DFT results

formula & symmetry & system & theory & remark & result & measured \\
\hline
trigonal ordered In0.25Ga0.75As & P3m1, No. 156 & - & GFN1-xTB (tight binding) & - & K0 60 GPa & - \\
monoclinic CsH2PO3Te & Cm, No. 8 & - & r2SCAN & doubtful: it includes the strain energy of another functional's geometry & E_f -1.4 eV per atom & - \\
Li2NbTaSe6 & R-3 & on the lattice of Li2NbBiSe6 & PBEsol & doubtful & electronic density of states near the Fermi level (within about 0.2 eV) 0.171 states/eV per atom & - \\
Sn5Si7 & Cm & - & PBE & doubtful: it includes the strain energy of another functional's geometry & E_f 0.2 eV per atom & - \\
trigonal ordered Si0.5Ge0.5 & P3m1, No. 156 & under uniaxial strain of +1.2% in the [11-20] direction & Tersoff (force field) & - & volume per atom 21 Å³/atom & - \\
ZrSnS4 & - & two-dimensional (2D) nanosheet, -1% in-plane uniaxial strain perpendicular to the shortest lattice vector & PBE & - & softest optical mode frequency at q = 0 (negative if unstable) 29.98 cm-1 & - \\
HfSn2S5Se & - & two-dimensional (2D) nanosheet, under an in-plane biaxial strain of +2.4% & PBEsol & - & E(ε) − E(0) 11.20 meV atom⁻¹; mean normal membrane stress (tension positive) 1.887 N/m & - \\
trigonal In3GaAl2N6 & P3m1, No. 156 & under uniaxial strain of +0.8% in the [11-20] direction & PBE & - & volume per atom 14 Å³/atom & - \\
hexagonal NbSiC2 & P63mc, No. 186 & pressurized to 8 GPa & PBE & - & volume change -3.825 % & - \\
tetragonal Fe2CoPd & P4/mmm, No. 123 & uniaxial [100] strain of +1.6%, laterally clamped & PBE & - & avg. NN distance rNN 2.527 Å; minimum first-shell coordination distance d_min of Fe 2.468 Å; maximum first-shell bond length around iron 3.011 Å & - \\
monoclinic CdZn5O6 & Cm, No. 8 & +2.4% (100) biaxial strain & PBE & - & electron effective mass m* 0.09 m0 & - \\
cubic Si4Ge3C & P-43m, No. 215 & - & PBEsol & - & unit-cell edge length a 5.234 Å; density 3.963 g/cc; avg. NN distance rNN 2.143 Å & - \\
monoclinic Bi2SbGaTe6 & Cm, No. 8 & +1.5% (100) biaxial strain & r2SCAN+rVV10 & doubtful & electronic density of states near the Fermi level (within about 0.2 eV) 0.084 states/eV per atom & - \\
T-phase silver niobium oxide & - & +1% (001) biaxial strain & PBEsol & - & E(ε) − E(0) 2.301 meV atom⁻¹; mean in-plane stress σ∥ (positive = tensile) 3.455 GPa & - \\
monoclinic PdNi3Si4 & Pm, No. 6 & -1.5% (001) biaxial strain & GFN1-xTB (tight binding) & doubtful: it relaxed to a cell whose proportions differ from the given one's by over 8% & E(ε) − E(0) 2.696 meV atom⁻¹; mean in-plane stress σ∥ (positive = tensile) -1.727 GPa & - \\
HgZn2In & F-43m & - & LDA & - & E_f 0.2 eV per atom & - \\
cubic Fe3Mn & Pm-3m, No. 221 & - & MACE-MPA-0 (machine-learned potential) & - & K0 103 GPa & - \\
cubic ordered BaZr0.5Ti0.5O3 & Fm-3m, No. 225 & uniaxial [111] strain of -1.5%, laterally clamped & PBE & doubtful: the result may have an error that comes from the set-up or the analysis & electron effective mass m* 0.62 m0 & - \\
orthorhombic ordered VW0.5Mo0.5S4 & Pmm2, No. 25 & +0.75% (010) biaxial strain & PBE+D3(BJ) & - & unit-cell edge length a 3.169 Å; lattice parameter b 11.73 Å; unit cell dimension c 5.501 Å; density 5.182 g/cc; avg. NN distance rNN 2.362 Å; minimum first-shell coordination distance d_min of Mo 2.390 Å & - \\
tetragonal Sc2InN3 & I4/mmm, No. 139 & -0.5% (001) biaxial strain & PBE & - & strain component in the direction normal to (001) 0.395 % & - \\
Cd4SSeTe2 & Pm & at 0.5 GPa & PBE & - & unit-cell edge length a 6.281 Å; lattice parameter b 4.466 Å; unit cell dimension c 8.960 Å; density 5.390 g/cc; avg. NN distance rNN 2.664 Å; minimum first-shell coordination distance d_min of Cd 2.568 Å & - \\
Al3Hf2C2N3 & Imm2 & - & r2SCAN & - & E_f -1.1 eV per atom & - \\
AgPtAu2 & P-6m2 & - & PBE & - & electronic density of states near the Fermi level (within about 0.2 eV) 0.375 states/eV per atom & - \\
orthorhombic phosphorus & Cmce, No. 64 & +2.4% (010) biaxial strain & PBE+D4 & - & volume per atom 18 Å³/atom & unstrained P (Cmce): volume 19.03 Å³/atom (293 K, diffraction) \\
orthorhombic KLaZr2O6 & Pmm2, No. 25 & - & PBEsol & - & softest optical mode frequency at q = 0 (negative if unstable) 42.93 cm-1 & - \\
BiI & F-43m & - & r2SCAN+rVV10 & - & volume per atom 51 Å³/atom & BiI (C2/m): volume 39.78 Å³/atom (diffraction) \\
cinnabar HgTe & P3121 & - & SevenNet-0 (machine-learned potential) & - & volume per atom 33 Å³/atom & HgTe (F-43m): volume 33.85 Å³/atom (diffraction) \\
orthorhombic ordered KTa0.5Nb0.5O3 & Pmm2, No. 25 & - & WC & - & theoretical band gap 1.6 eV & KTa0.5Nb0.5O3 (alloy): band gap 3.6 eV \\
orthorhombic Zr4CN3 & Cmmm, No. 65 & - & SevenNet-0 (machine-learned potential) & - & E_f -1.5 eV per atom & - \\
orthorhombic ordered Hf0.5Zr0.5Ge & Cmmm, No. 65 & pressurized to 5 GPa & r2SCAN & - & theoretical band gap 0.0 eV & - \\
monoclinic PtPdNi2Ge4 & Pm, No. 6 & +2.25% (001) biaxial strain & PBEsol & - & volume per atom 15 Å³/atom & - \\
hexagonal EuCo4C & P6/mmm, No. 191 & - & PBE+U & - & net magnetization 0.5 μB per atom & - \\